First-principles data

At the LDA level, C7H7ClN2O (P-1) (remark: doubtful: it includes the strain energy of another functional's geometry) shows an E_form of -0.30 eV/atom.

At the r2SCAN+rVV10 level, ZnMn2TiO6 (R3) (-1.5% biaxial strain parallel to (0001)) shows a largest atomic spin magnetic moment of 4.087 μ_B, a strain-induced change in total energy of 5.481 meV atom⁻¹ and a direction-averaged in-plane stress σip (positive for tension) of -5.857 GPa.

According to PBEsol+DMFT, LiNbTe2 (P6_3/mmc) has a largest long-lived d-shell local moment in the paramagnetic state of 0.000 μ_B and a max. instantaneous d moment of 1.757 μ_B.

According to PBEsol+U+SOC, MnGe4S5 (I4) (remark: not the ground state) has a magnetization M of 0.50 μB per atom.

According to vdW-DF2, SnGe (C2/m) (under biaxial strain of +1.6% in the (001) plane, other dimensions fixed) has a calculated band-gap energy of 0.00 eV.

According to LDA, CHN (I4mm) has an average volume per atom of 11.0 A^3/atom.

At the WC level, cubic perovskite SrSiO3 shows an average volume per atom of 9.8 A^3/atom. As measured, SrSiO3 (C2/c) has a volume of 14.87 Å³/atom (293 K, diffraction).

At the PBEsol+DMFT level, Ti2Nb3CrN6 (P3m1) shows a calculated band-gap energy of 0.00 eV.